According to r2SCAN meta-GGA, PrBi₇ in P4/nmm has a formation enthalpy of -0.2 eV atom⁻¹. At the r2SCAN meta-GGA level, La₅Sb₂As₂Te in P6₃/mmc shows a ρ of 6.12 g/cm^3, an E_coh per atom of 5.00 eV atom⁻¹ and a DOS(E_F) of 0.32 per eV per atom. According to r2SCAN meta-GGA, Li₄CaZnFe₄O₁₀ in Cm has a calculated minimum direct energy gap of 2.44 eV. At the HSE06 hybrid DFT level, LiCu₃HfS₄ in P4̄3m shows a magnetic moment per atom of 0.0 μB/atom. At the HSE06 hybrid DFT level, tetradymite-type Sb2Te2Se in R-3m shows a calculated minimum direct energy gap of 0.35 eV. In the lab, it shows a band gap of 0.34 eV (296 K, optical transmission). According to r2SCAN meta-GGA, Tl5Se2Br in I4/mcm has a ρ of 8.35 g/cm^3, a signed distance to the hull of all other phases (positive above) of -3 meV/atom and an E_coh per atom of 2.69 eV atom⁻¹. At the HSE06 hybrid DFT level, Rb₂NiP₂ in I4/mmm shows a calculated minimum direct energy gap of 0.65 eV. According to r²SCAN+U+rVV10, CrVCl₄ in C2/c has an atomic volume of 22 Å^3/atom. At the DFT (PBE) level, Sb₂O₃ (antimony trioxide) in Fd3̄m shows an atomic volume of 19 Å^3/atom. As measured, Sb2O3 (Fd-3m) has a volume of 17.34 Å³/atom (diffraction). According to r2SCAN meta-GGA, AgFeO₃ in P4/mbm has an atomic volume of 10 Å^3/atom. At the r2SCAN meta-GGA level, TiNiBC in P4/nmm shows a formation enthalpy of -0.5 eV atom⁻¹. At the r2SCAN meta-GGA level, ZrSi2-type hafnium digermanide shows a K_0 of 122 GPa. At the r²SCAN+U level, V3O4 in I41/amd shows a calculated bandgap energy of 0.6 eV. At the r²SCAN+rVV10 level, BaIr₂Se₄ in P2/m shows a formation enthalpy of -0.8 eV atom⁻¹. According to HSE06 hybrid DFT, SrAuO2I in Cmcm has a magnetic moment per atom of 0.0 μB/atom. At the r²SCAN+U level, CoAlCr2O6 in R3 shows a magnetic moment per atom of 0.6 μB/atom. According to r²SCAN+rVV10, Zn₄(ClO₄)(NO₃)₇ in P3 has a G-modulus of 8.8 GPa and a Young's modulus of elasticity of 22.1 GPa. According to DFT (PBE), Na₂TiTeO₆ in R3 has an atomic volume of 13 Å^3/atom. At the r2SCAN meta-GGA level, Co₂ZnGeSi in P3m1 shows a K_0 of 176 GPa. At the r2SCAN meta-GGA level, Ti3S2Br4 in Cm shows a formation enthalpy of -1.5 eV atom⁻¹. At the r2SCAN meta-GGA level, CrRe2O6 in P42/mnm shows an atomic volume of 10 Å^3/atom. At the r2SCAN meta-GGA level, KCo₄Se₄ in Cmmm shows a formation enthalpy of -0.5 eV atom⁻¹. According to GW (G₀W₀@r²SCAN), KLa(O₂)₂ in I4̄2d (start: r²SCAN) has a calculated bandgap energy of 6.5 eV. According to r²SCAN+U, KNiO2 in Pna21 has a maximum magnetic moment on an individual atom of 1.80 μ_B, a μ_0M of 0.00 T and an energy gain of the FM state over the most stable alternative spin configuration of -186 meV per magnetic atom. At the r²SCAN+U level, FeO(OH) (iron oxyhydroxide) in I2₁2₁2₁ shows an atomic volume of 15 Å^3/atom. Experiment gives FeO(OH) (Cmc21) a volume of 9.32 Å³/atom (diffraction). According to PBE+U, CoFeF₆ in P2₁/c has a magnetic moment per atom of 0.0 μB/atom. At the r2SCAN meta-GGA level, Ta₄Al₃ in P6/mmm shows a G-modulus of 97 GPa and a Young's modulus of elasticity of 248 GPa. At the r2SCAN meta-GGA level, WCrP₂ in P6₃/mmc shows a formation enthalpy of -0.5 eV atom⁻¹. According to r2SCAN meta-GGA, gamma-TeO2 in P212121 has an ion-clamped dielectric constant (r²SCAN) of 4.56. Measurements on TeO2 (alpha, tetragonal paratellurite, P41212) find an electronic permittivity of 5.38 (single crystal, along c, 300 K, FT-IR reflectance). According to r²SCAN+rVV10, Na2CoTe2 in Ibam has a magnetic moment per atom of 0.0 μB/atom. According to r2SCAN meta-GGA, K₂GeH₆ in Fm3̄m has a formation enthalpy of -0.1 eV atom⁻¹. According to DFT (PBE), KCu₂NbSe₄ in Ama2 has an atomic volume of 27 Å^3/atom. When it is measured, the volume is 25.42 Å³/atom (diffraction).